First-principles data

Formula & Space group & Case & Functional & Remark & Result & observed \\
\hline
TaNbN₃ & Pnma & - & DFT (r2SCAN) & - & ΔE_f -1.18 eV atom⁻¹ & - \\
Be₂MoF₆ & Amm2 & - & r2SCAN+U & - & ΔE_f -3.04 eV atom⁻¹ & - \\
Si4B2O11 & I-4m2 & - & DFT-PBE & - & net spin moment 0.00 Bohr magnetons per atom & - \\
Sr2MnPtO6 & Fm-3m & - & DFT (r2SCAN) & - & highest magnetic moment on any atom 2.57 μB; net magnetization 0.35 T; absolute DOS spin polarization at E_F 47 %; magnetic energy difference ΔE = E_other − E_FM (lowest-energy other order) 34 meV per magnetic atom & - \\
HfTaReNi & F-43m & - & DFT (r2SCAN) & - & density 15.67 g cm⁻³; cohesive energy 6.95 eV atom⁻¹; Fermi-level density of states 0.883 per eV per atom & - \\
Ba₂HfTiSe₆ & Cm & - & hybrid DFT (HSE06) & - & theoretical E_g 0.49 eV & - \\
V₅Se₄ & I4/m & no spin & DFT (r2SCAN) & - & density 6.61 g cm⁻³; cohesive energy 4.45 eV atom⁻¹; Fermi-level density of states 0.726 per eV per atom & - \\
NaOCN & Pmn2₁ & - & DD-r2SCANH & - & energy by which the lowest direct gap exceeds the band gap with the DD-r2SCANH functional 0.14 eV & - \\
KAg4Br5 & C2221 & - & r2SCAN+rVV10 & - & ΔE_f -0.70 eV atom⁻¹ & - \\
SrPbLuTaO6 & R3 & - & DFT (r2SCAN) & - & ΔE_f -3.03 eV atom⁻¹ & - \\
Na₂CuP₄O₁₂ & C2/c & - & DFT (r2SCAN) & - & density 2.91 g cm⁻³; ΔE vs. competing phases -4 meV atom⁻¹; cohesive energy 5.03 eV atom⁻¹ & - \\
LaBi(BO₃)₂ & P2₁ & - & DFT-PBE & - & density 5.94 g cm⁻³; ΔE vs. competing phases 16 meV atom⁻¹; cohesive energy 6.25 eV atom⁻¹ & - \\
pyrite-type MnSe2 & Pa-3 & - & DFT (r2SCAN) & - & highest magnetic moment on any atom 4.35 μB; net magnetization 0.00 T; magnetic energy difference ΔE = E_other − E_FM (lowest-energy other order) -111 meV per magnetic atom & ordered moment 5 μB (pyrite, for Mn); MnSe2 (P-3m1): saturation moment per atom 1.3 μB (monolayer, film, approximate, MBE-grown on GaSe-seeded GaAs) \\
nepheline (NaAlSiO₄) & - & - & DFT (r2SCAN) & - & mean atomic volume 12.6 Å³ per atom & volume 13.09 Å³/atom (diffraction) \\
PaO₂F & Fm3̄m & - & DFT (r2SCAN) & - & theoretical direct gap E_g^dir 3.04 eV & - \\
Tm₂MgPt₂ & P4/mbm & - & DFT-PBE & 4f moments left out & net spin moment 0.00 Bohr magnetons per atom & - \\
K2PdAs2 & Cmcm & - & DFT-PBE & - & ΔE_f -0.35 eV atom⁻¹ & - \\
ErFeSi & P4/nmm & - & DFT-PBE & - & density 8.05 g cm⁻³; ΔE vs. competing phases -34 meV atom⁻¹; Fermi-level density of states 0.87 per eV per atom & - \\
KCrF4 & P4/mbm & - & r2SCAN with spin-orbit coupling in second variation & - & r2SCAN m_orb at the site with the largest local moment -0.028 μB & - \\
LiBi₃O₄I₂ & Amm2 & - & hybrid DFT (HSE06) & - & theoretical E_g 2.74 eV & - \\
CrOsBr₈ & P2 & - & r2SCAN+rVV10 & - & net spin moment 0.00 Bohr magnetons per atom & - \\
Ca4Zr3Ta2F30 & C2/m & - & PBE0 & - & density 2.92 g cm⁻³ & - \\
TlBiOF2 & P4/nmm & - & optB86b-vdW & - & density 8.23 g cm⁻³; ΔE vs. competing phases 52 meV atom⁻¹ & - \\
CsCaBi & P4/nmm & - & HSE06 with spin-orbit coupling & - & HSE06+SOC band gap 1.23 eV; valence-band-edge spin splitting calculated with HSE06 0.000 meV; VBM Rashba splitting coefficient calculated with HSE06 0.00 eV Å; conduction-band-edge spin splitting calculated with HSE06 0.000 meV; Rashba parameter at the conduction band minimum (HSE06) 0.00 eV Å; ΔE_valley (VBM, HSE06) 0.000 meV & - \\